Calculated properties

Crystal; Space group; Functional; Maximum Pourbaix decomposition energy per Co atom at pH 0 from 1.23 to 1.8 V [eV]
KCoO2; P4/nmm; derived from a Pourbaix diagram (r2SCAN+U, with tabulated energies of ions and oxides); 2.54
CoTeO4; P2_1/c; derived from a Pourbaix diagram (r2SCAN+U, with tabulated energies of ions and oxides); 0.56